GGA-PBEsol predicts that a (100)-oriented surface of orthorhombic scandium cobalt carbide (Sc$_3$CoC$_4$) [#71] (3.4 Å thick) has a workfunction of 3.2 eV.
GGA-PBE gives a (11-20) film of AsP (about 9 Å thick, with Ge for the outermost As) a workfunction of 4.9 eV.
GGA-PBEsol gives the (010) surface of Pt2In3Al [Cmmm] (18.8 Å film) a workfunction of 4.6 eV.
r²SCAN predicts that a (100)-oriented surface of tetragonal Y$_2$O$_2$Te [#139] (5.8 Å thick) has a workfunction of 3.4 eV.
optB88-vdW gives a (110)-oriented surface of tetragonal titanium molybdenum nitride (TiMoN) [#109] (5.9 Å thick) a workfunction of 3.8 eV.
GGA-PBEsol predicts that a (100)-oriented film of WGeSi (around 8 angstroms thick, outermost germanium swapped out for carbon) has a workfunction of 4.8 eV.
GGA-PBE gives a (11$\bar{2}$0)-oriented surface of rhombohedral Au$_2$InSnBi$_2$ intermetallic [#160] (7.1 Å thick) a workfunction of 4.1 eV.
r²SCAN predicts that a (110)-oriented surface of orthorhombic ordered Zr$_{0.5}$Ti$_{0.5}$Si$_2$ [#22] (6.4 Å thick) has a workfunction of 4.0 eV.
GGA-PBEsol gives a (010)-oriented surface of orthorhombic ordered W$_{0.75}$Mo$_{0.25}$ [#71] (6.7 Å thick) a workfunction of 4.9 eV.
LDA predicts that a sheet of TiSnS3Se [Pm] (2 layers) (remark: doubtful) has a workfunction of 6.2 eV.
r²SCAN gives a (010)-oriented surface of orthorhombic palladium nickel germanide (PdNiGe$_2$) [#26] (11.9 Å thick) a workfunction of 4.3 eV.
GGA-PBEsol predicts that a (110)-oriented surface of tetragonal MoGeSi [#107] (4.6 Å thick) has a workfunction of 4.3 eV.
GGA-PBEsol gives a (11$\bar{2}$0)-oriented surface of rhombohedral titanium niobium carbide (TiNbC$_2$) [#166] (7.7 Å thick) a workfunction of 3.9 eV.
optB88-vdW predicts that a (111)-oriented surface of delta-TiH$_2$ [#225] (12.8 Å thick) has a workfunction of 4.4 eV.
GGA-PBE gives a (010)-oriented surface of orthorhombic ordered Zr$_{0.5}$Ti$_{0.5}$Si [#26] (5.1 Å thick) a workfunction of 3.9 eV.
GGA-PBEsol predicts that a neutral missing Ga atom in a sheet of gallium telluride (GaTe) (36 atoms per supercell) has a workfunction of 5.2 eV.
LDA predicts that a (010)-oriented surface of monoclinic Co$_3$Al$_4$ intermetallic [#8] (4.1 Å thick) has a workfunction of 4.2 eV.
LDA predicts that a 2D form of 3R-NbSe$_2$ [#160] (3-layer slab) (remark: doubtful: the result may have an error that comes from the set-up or the analysis) has a workfunction of 5.9 eV. Experimentally, NbSe2 (P63/mmc) has a work function of 5.9 eV.
GGA-PBE predicts that a (001)-oriented film of hafnium nickel arsenide (HfNi$_4$As$_2$) (~8 Å thick, indexed on the ordered crystal's axes, outermost Ni replaced by Fe) has a workfunction of 4.3 eV.
GGA-PBE predicts that the (100) surface of TiCuAl2 [Pmn21] (4.1 Å film) has a workfunction of 4.3 eV.
GGA-PBEsol predicts that a (11$\bar{2}$0)-oriented surface of θ-TaN [#187] (7.3 Å thick) has a workfunction of 4.5 eV. When TaN (phase not stated) is measured, the work function is 4.3 eV (film, approximate, gate metal).
GGA-PBEsol gives a sheet of SnGeS2Te2 (remark: doubtful) a workfunction of 5.3 eV.
LDA gives a (010)-oriented surface of monoclinic titanium vanadium cobalt silicide (TiVCo$_2$Si$_2$) [#11] (5.4 Å thick) a workfunction of 4.9 eV.
GGA-PBEsol predicts that a (010)-oriented surface of orthorhombic lithium titanium oxide (LiTi$_2$O$_4$) [#44] (8.0 Å thick) has a workfunction of 3.1 eV.
GGA-PBEsol gives a (100)-oriented surface of monoclinic CoAsP [#4] (15.6 Å thick) a workfunction of 5.1 eV.
PBE+D3 gives a (11$\bar{2}$0)-oriented surface of trigonal Ga$_2$CO [#156] (8.3 Å thick) (remark: doubtful) a workfunction of 5.0 eV.
LDA gives a 2D form of monoclinic Y$_2$C$_2$IBr [#8] (2-layer slab) (remark: doubtful) a workfunction of 4.8 eV.
LDA gives the (110) surface of β1-NiZn [P4/mmm] (11.3 Å film) a workfunction of 4.3 eV.
r²SCAN gives an As dopant on a S site (next to 1 Pt and 2 Sn) in a sheet of tin platinum sulfide (SnPt$_2$S$_6$) (1 out of 18) (remark: doubtful) a workfunction of 6.0 eV.
vdW-DF-cx gives a (100)-oriented surface of tetragonal titanium vanadium oxide (TiVO$_4$) [#113] (9.1 Å thick) (remark: doubtful) a workfunction of 5.4 eV.
GGA-PBEsol gives the (100) surface of TiAl2 [Cmmm] (9.8 Å film) a workfunction of 4.3 eV.
GGA-PBE gives a (110)-oriented surface of tetragonal zirconium titanium nitride (ZrTi$_2$N$_3$) [#139] (8.7 Å thick) a workfunction of 2.5 eV.